CoAs3 (Im-3): calculated and measured properties

Volume. Calculations give 17.08 Å³/atom with a learned potential, on a structure that the potential relaxed and DFT didn't, by a learned potential, on a structure that it relaxed and DFT didn't. Measurements give 17.20 Å³/atom (diffraction) and 17.26 Å³/atom (diffraction).